r2SCAN+U predicts that Ba2Sr2BiNi8V7O32 (1 0 0) (P1) has a surface energy per unit area of 0.84 J/m². r²SCAN predicts that ordered Mg0.25Zn0.75O (Cm) has a ρ_calc of 4.99 g/cm^3, an energy relative to the most stable decomposition products of 25 meV per atom and a crystal binding energy relative to isolated atoms of 4.11 eV per atom. r2SCAN+U ΔSCF predicts that GdLuSiO5 (P21/c) has a Stokes shift of the Ce³⁺ emission of 0.70 eV. r²SCAN predicts that WNiPt (C2/c) has a smallest unscreened plasma frequency for any polarisation direction of 2.56 eV, a maximum plasma frequency over all directions of 5.71 eV, an a-axis plasma frequency of 5.18 eV, a plasma frequency along the b axis of 2.56 eV, an ωp (E ∥ c) of 4.88 eV and a square root of the Fermi-surface average of v_F² of 4.08 10⁵ m/s. r²SCAN gives a neutral Y vacancy in Y2Ir6Si (Fm-3m) (Y-rich) a ΔEf of 6.39 eV. r2SCAN+rVV10 gives HfSnN2 (0001) (R3m) (remark: may be polar) a surface energy per unit area of 0.48 J/m². r²SCAN predicts that La2PdGa (P21/m) has an average volume per atom of 26.9 Å^3/atom. r²SCAN gives Ca5In2O6 (R-3m) a net magnetic moment μ of 0.00 μB per atom. DD-RSH-CAM with spin-orbit coupling predicts that Cs2BaCaH6 (Fm-3m) has a theoretical electronic band gap of 5.11 eV. the study of a defect (r2SCAN, against HSE06's band edges, with one trapped carrier's self-interaction removed) gives K on Ba's site in Ba3PtZrSe2S4 (Cc) a mid-gap defect formation energy in the most favourable chemical-potential limit of 0.21 eV. optB86b-vdW gives Ga3Te2S (Cmcm) a ΔEf of -0.43 eV per atom. r²SCAN predicts that NaCuTe (I4_1md) has an average volume per atom of 24.5 Å^3/atom. In experiments on NaCuTe (P4/nmm), the volume is 22.73 Å³/atom (diffraction). r²SCAN predicts that Ni3Hg2Al2 (I4/mmm) has a ΔEf of -0.29 eV per atom. HSEsol gives Ag2AlBO4 (I-4) a theoretical electronic band gap of 2.41 eV. r2SCAN+rVV10 predicts that Sr2CaF6 (Immm) has a bulk modulus of 82 GPa. r2SCAN+rVV10 gives Ba2PdGeSi2 (Pmm2) a ρ_calc of 5.44 g/cm^3, an energy relative to the most stable decomposition products of 28 meV per atom, a crystal binding energy relative to isolated atoms of 4.43 eV per atom and a DOS at EF of 0.42 per eV per atom. r2SCAN+rVV10 predicts that Ba2BiAlO6 (Fm-3m) has a ΔEf of -2.54 eV per atom. r2SCAN+rVV10 predicts that MoN2 (Fd-3m) has an average volume per atom of 25.4 Å^3/atom. r²SCAN gives NaTaO2(SO4) (I4/mcm) a theoretical electronic band gap of 3.51 eV. r²SCAN predicts that the (010) surface of CeSn3O8 (P2/c) has a surface energy per unit area of 1.24 J/m². r2SCAN+rVV10 gives K2Na4Ba3O6 (0001) (P-3m1) a depth of the valence band maximum below the vacuum level in semilocal DFT of 1.34 eV and a depth of the conduction band minimum below the vacuum level in semilocal DFT of -1.55 eV. r2SCAN+rVV10 gives Hf2Pd12Cu2I3 (0 0 1) (P-4m2) a surface energy per unit area of 0.28 J/m². HSE predicts that ThAgAsO (Cmme) has a theoretical minimum direct energy gap of 0.97 eV and a theoretical band gap with SOC of 0.65 eV. r2SCAN+rVV10 gives Be3ZnGa4As4Te4 (P222_1) an ε_static (point-charge screening) of 11.2.